Computed values

## Ga6 K1 (space group Pm-3m, #221)
N12 results
G_Hill: 9.40 GPa
VRH-averaged elastic modulus E: 25.66 GPa
C11: 78.81 GPa
C12: 8.17 GPa
C44: 2.12 GPa
Poisson's ratio (Hill): 0.365

## Ba1 Ge1 Hg1 Sr1 (space group F-43m, #216), in the BaSrHgSn lattice
BEEF-vdW results
G_Hill: 14.07 GPa
VRH-averaged elastic modulus E: 33.71 GPa
C11: 45.52 GPa
C12: 5.12 GPa
C44: 11.01 GPa
Poisson's ratio (Hill): 0.198

## Ba2 Ca1 O3 (space group P-3m1, #164)
DFT (r2SCAN) results
G_Hill: 42.72 GPa
VRH-averaged elastic modulus E: 109.7 GPa
C11: 131.5 GPa
C12: 58.19 GPa
C13: 56.67 GPa

## Co2 Fe3 Mn2 (space group Cm, #8)
PET-OMat-S (machine-learned potential) results
G_Hill: 78.76 GPa
VRH-averaged elastic modulus E: 203.8 GPa
Poisson's ratio (Hill): 0.293
aggregate compressional wave velocity V_P: 5.691 km/s
transverse sound velocity v_t of the polycrystalline aggregate: 3.076 km/s
Debye temperature Θ_D from the average sound velocity: 456.0 K

## ordered Mg0.8Zn0.2Se (space group R-3m, #166)
SevenNet-l3i5 (machine-learned potential) results
G_Hill: 17.50 GPa
VRH-averaged elastic modulus E: 48.27 GPa
C11: 103.2 GPa
C12: 54.42 GPa
C13: 41.52 GPa
C33: 116.1 GPa

## Cd2PtO4 (space group Cmmm)
WC results
G_Hill: 47.23 GPa
VRH-averaged elastic modulus E: 125.9 GPa
Poisson's ratio (Hill): 0.333
aggregate compressional wave velocity V_P: 4.790 km/s
transverse sound velocity v_t of the polycrystalline aggregate: 2.398 km/s

## Ca6 O1 Sc2 (space group Fm-3m, #225)
SevenNet-l3i5 (machine-learned potential) results
G_Hill: 11.20 GPa
VRH-averaged elastic modulus E: 29.31 GPa
C11: 36.11 GPa
C12: 20.23 GPa
C44: 14.10 GPa
Poisson's ratio (Hill): 0.309

## Ta8 Zn1 (space group I4/mmm, #139)
PET-OMAD-S (machine-learned potential) results
G_Hill: 38.82 GPa
VRH-averaged elastic modulus E: 108.6 GPa
C11: 201.9 GPa
C12: 176.8 GPa
C13: 158.6 GPa
C33: 222.0 GPa

## Pb4GeTe5 (space group R-3m)
DFT (r2SCAN) results
G_Hill: 28.79 GPa
VRH-averaged elastic modulus E: 70.81 GPa
C11: 79.47 GPa
C12: 17.92 GPa
C13: 32.53 GPa

## Cl1 Cs1 F1 (space group I4/mmm, #139)
DFT-PBEsol results
G_Hill: 8.39 GPa
VRH-averaged elastic modulus E: 22.13 GPa
C11: 28.66 GPa
C12: 16.38 GPa
C13: 11.11 GPa

## MgSiN2 (space group Cm), on the lattice of MgGeN2
DFT (r2SCAN) results
G_Hill: 98.92 GPa
VRH-averaged elastic modulus E: 231.7 GPa
Poisson's ratio (Hill): 0.171
aggregate compressional wave velocity V_P: 9.380 km/s
transverse sound velocity v_t of the polycrystalline aggregate: 5.908 km/s
experiment: unstrained MgSiN2 (Pna21): shear modulus 113 GPa (powder), Young's modulus 281 GPa (powder), Poisson's ratio 0.246 (powder), longitudinal speed of sound 10.33 km/s (polycrystal), transverse speed of sound 5.99 km/s (polycrystal)

## Cd1 La1 P1 Se1 (space group R-3m, #166), in the LaCdPS lattice
DFT-PBEsol results
G_Hill: 27.11 GPa
VRH-averaged elastic modulus E: 72.59 GPa
C11: 110.6 GPa
C12: 61.31 GPa
C13: 58.10 GPa

## HfMn2Ni9 (space group P4/mmm)
PET-OMat-S (machine-learned potential) results
G_Hill: 86.21 GPa
VRH-averaged elastic modulus E: 221.8 GPa
C11: 248.4 GPa
C12: 131.7 GPa
C13: 139.5 GPa
C33: 238.8 GPa

## BeIn2SiN4 (space group I-42m)
PET-OMat-S (machine-learned potential) results
G_Hill: 87.08 GPa
VRH-averaged elastic modulus E: 219.8 GPa
C11: 235.4 GPa
C12: 96.19 GPa
C13: 119.7 GPa
C33: 245.8 GPa

## B1 Ga1 N2 (space group P-4m2, #115)
PET-MAD-S 1.6+D3(BJ) (machine-learned potential) results
G_Hill: 179.2 GPa
VRH-averaged elastic modulus E: 442.5 GPa
C11: 554.4 GPa
C12: 62.78 GPa
C13: 189.4 GPa
C33: 515.9 GPa

## D022 titanium trialuminide
CHGNet 0.3.0 (machine-learned potential) results
G_Hill: 23.06 GPa
VRH-averaged elastic modulus E: 63.43 GPa
C11: 98.36 GPa
C12: 75.51 GPa
C13: 70.66 GPa
C33: 139.4 GPa
experiment: shear modulus 93 GPa (tI8, polycrystal, average of single-crystal constants), Young's modulus 215 GPa, C11 217.7 GPa (tetragonal, single crystal), C12 57.7 GPa (tetragonal, single crystal), C13 45.5 GPa (tetragonal, single crystal), C33 217.5 GPa (tetragonal, single crystal)